GW (G0W0@LDA) predicts that stishovite (SiO2) (P42/mnm) (-1.2% uniaxial strain along [110]) has a theoretical Eg of 8.13 eV. In the lab, unstrained SiO2 (P42/mnm) shows an optical gap of 8.75 eV (single crystal, 290 K, optical absorption threshold).

GFN1-xTB (tight binding) gives B₅N₂P₃ (Imm2) (+1% biaxial strain in the (010) plane) an E(ε) − E(0) of 3.007 meV per atom and a mean in-plane stress (negative in compression) of 5.072 GPa.

PET-OMat-S (machine-learned potential) predicts that SnCuAg (I4mm) (at 16 GPa) has an average volume per atom of 15.8 Å³/atom.

r2SCAN gives niobium dioxide (NbO₂) (I4₁/amd) (-0.5% biaxial strain in the (110) plane) a lattice constant a of 4.012 angstrom, a c-axis length of 8.756 angstrom, a volumetric mass density of 5.887 g cm⁻³, a mean distance to the closest neighbouring atom of 2.006 angstrom, a minimum first-shell distance around Nb of 2.006 angstrom and a maximum first-shell bond length around niobium of 2.145 angstrom. Measurements on unstrained NbO2 (I41/a) find a density of 5.9 g/cm³ (single crystal, 293 K).

PET-OMAD-S (machine-learned potential) gives tetragonal tungsten disilicide (I4/mmm) (-2.25% uniaxial strain along [100]) a softest optical mode frequency at q = 0 (negative if unstable) of 265.2 1/cm.

SCAN gives Si₃GeSn₂ (Imm2) a density of states within about 0.2 eV of the Fermi energy of 0.046 states/eV per atom.

PBEsol+D3(BJ) predicts that Ga₄Te₂SeS (P3m1) (-2.4% biaxial strain in the (0001) plane) has an E(ε) − E(0) of 9.801 meV per atom and a mean in-plane stress (negative in compression) of -2.668 GPa.

LDA predicts that ZnHgSSe (P3m1) has a theoretical Eg of 0.00 eV.

optB88-vdW gives tantalum diselenide (TaSe₂) (P6₃/mmc) a density of states within about 0.2 eV of the Fermi energy of 0.837 states/eV per atom, a G_Hill of 21.85 GPa, an aggregate Young's modulus Y (VRH) of 56.46 GPa, an elastic modulus C11 of 153.0 GPa, an elastic modulus C12 of 52.81 GPa and an elastic modulus C13 of 8.40 GPa.

PBE predicts that Zn₅MgO₆ (Cm) (+2.4% uniaxial strain along [001]) has an average volume per atom of 12.4 Å³/atom.

PBEsol gives SnSiGe₂ (R3m) (remark: doubtful) a density of states within about 0.2 eV of the Fermi energy of 0.056 states/eV per atom.

PBEsol+D3(BJ) predicts that B1 cadmium(II) sulfide (started as rocksalt) has an average volume per atom of 19.1 Å³/atom. As measured, CdS (F-43m) has a volume of 24.81 Å³/atom (diffraction).

PET-OMat-S (machine-learned potential) predicts that CsRbSnI6 (F-43m) (-0.75% biaxial strain in the (111) plane) has an E(ε) − E(0) of 0.325 meV per atom and a mean in-plane stress (negative in compression) of -0.139 GPa.

HSE06@PBE gives Li3Te4TaO12 (P1) (-1.5% biaxial strain in the (001) plane) a theoretical Eg^dir of 4.341 eV.

PBEsol predicts that Al₂IrLi (Fm3̄m) has a formation enthalpy of -0.72 eV/atom.

PBEsol gives Au₇Fe (I4/mmm) (-1% uniaxial strain along [110]) a magnetic moment per atom of 0.00 μ_B/atom.

r2SCAN gives NiAs-type MoN (P63/mmc) (+2.25% uniaxial strain along [0001]) a theoretical Eg of 0.00 eV. Experimentally, unstrained MoN (phase not stated) has a band gap of 0 eV (a metal, no gap).

PET-OMat-S+D3(BJ) (machine-learned potential) predicts that MoSeTe (P6₃mc) (+0.5% biaxial strain in the (0001) plane) has an average volume per atom of 22.0 Å³/atom.

PBEsol+D3(BJ) predicts that GaIn₂P₂As (P3m1) has an average volume per atom of 23.8 Å³/atom.

PBEsol gives NbVN2 (P-6) (+1.5% biaxial strain in the (0001) plane) a density of states within about 0.4 eV of the Fermi energy of 0.195 states/eV per atom, an E(ε) − E(0) of 10.20 meV per atom and a mean in-plane stress (negative in compression) of 11.05 GPa.

LDA gives AlScN₂ (P3m1) an average volume per atom of 11.9 Å³/atom.

PBE+D3(BJ) gives WMoS₂Se₂ (P6̄m2) (-0.75% biaxial strain in the (0001) plane) an electron effective mass of 0.48 mₑ.

r2SCAN gives YTaAg2Cu8 (R3m) (+2% biaxial strain in the (0001) plane) an average volume per atom of 14.4 Å³/atom.

PBE gives NbCu₃Se₃S (R3m) (+1% biaxial strain in the (11-20) plane) an average volume per atom of 23.2 Å³/atom.

PBEsol gives TaBaO₃ (Pm3̄m) (-2% biaxial strain in the (111) plane) an average volume per atom of 13.3 Å³/atom.

PBE predicts that a free-standing 2D crystal of boron nitride (BN) has an ionization potential (IP) of 5.81 eV.

PBEsol predicts that HfZn₄SiO₈ (I4̄) has a formation enthalpy of -2.10 eV/atom.

revPBE predicts that TiZrHfN₃ (P3m1) (-3% biaxial strain in the (0001) plane) (remark: doubtful: the k-mesh, or the interpolation on it, may be too coarse) has a density of states within about 0.2 eV of the Fermi energy of 0.331 states/eV per atom.

GFN1-xTB (tight binding) gives GeSi₁₁ (P4̄m2) (+1.2% biaxial strain in the (001) plane) an electron effective mass of 0.38 mₑ.

PBE gives MoNbN₂ (P6₃/mmc) a density of states within about 0.2 eV of the Fermi energy of 0.353 states/eV per atom.

vdW-DF gives GaMg₁₄Ba (Amm2) (+0.5% biaxial strain in the (010) plane) a density of states within about 0.4 eV of the Fermi energy of 0.462 states/eV per atom.

PBE predicts that Ir₂CoRuSi₈ (P2/m) (+1.5% uniaxial strain along [010]) has a lattice constant a of 6.920 angstrom, a lattice constant b of 3.943 angstrom, a c-axis length of 6.955 angstrom, a volumetric mass density of 7.169 g cm⁻³, a mean distance to the closest neighbouring atom of 2.371 angstrom and a minimum first-shell distance around Ru of 2.414 angstrom.